* hexagonal La₂O₂S: CHGNet 0.3.0 (machine-learned potential) volume 19.9 Å³/atom [measured: volume = 19.70 Å³/atom (diffraction)]
* BaCaMg4P4 (Cmme): r2SCAN meta-GGA volume 22.8 Å³/atom
* GaInB₂P₄ (P1): MACE-MPA-0 (machine-learned potential) volume 16.8 Å³/atom
* CdMgSe₂ (I-42d): HSE06 hybrid DFT calculated band gap 2.55 eV
* MgTaRuCu (P4222): r2SCAN meta-GGA density 10.09 g/cm³, mean distance to the nearest neighbour 2.640 Å, lattice constant a 6.196 Å, lattice constant c 6.345 Å
* In₂Cu₃ (P-3m1): r2SCAN meta-GGA volume 16.7 Å³/atom
* Ni₂PbCl₆ (P-31m): DFT (PBEsol) hole mass (harmonic mean over directions) 0.975 m_e, largest spin moment on one atom 1.409 μB
* CrH3 (Pm-3m): MACE-MPA-0 (machine-learned potential) bulk modulus 127 GPa
* CrBr₂ (C2/m): optB86b-vdW largest spin moment on one atom 3.715 μB
* SnZrHf₂O₈ (P-42m): HSE06 hybrid DFT onset of strong absorption (10 per μm) 6.005 eV, reflectance at 589 nm 12.67 %, refractive index at 589 nm 2.106, extinction coefficient at 589 nm 0.000, refractive index at 193 nm 2.773, extinction coefficient at 193 nm 0.353
* Al₆Cu₃Ag (P3m1): PET-OMat-S (machine-learned potential) volume 15.7 Å³/atom
* Cu₂SrO₂ (I4₁/amd): DFT (PBEsol) electron effective mass 0.30 m_e
* W₃NbSSe₇ (P3m1): r2SCAN+D3(BJ) lattice constant a 3.319 Å, lattice constant c 25.81 Å, density 8.290 g/cm³, mean distance to the nearest neighbour 2.526 Å, shortest distance from Nb to its first shell of neighbours 2.568 Å, longest distance from Nb to its first shell of neighbours 2.568 Å
* Si3As4 (P-43m), -3% uniaxial strain along [111]: r2SCAN meta-GGA (remark: without LO-TO splitting) highest zone-center phonon 439 cm-1
* Mg₃BeS₂Se₂ (R3m): TPSSh calculated smallest direct gap 3.649 eV
* NaCl-type HgO: DFT-LDA density of states within about 0.2 eV of the Fermi level 0.399 states/eV per atom, mean Fermi velocity 3.124 10⁵ m/s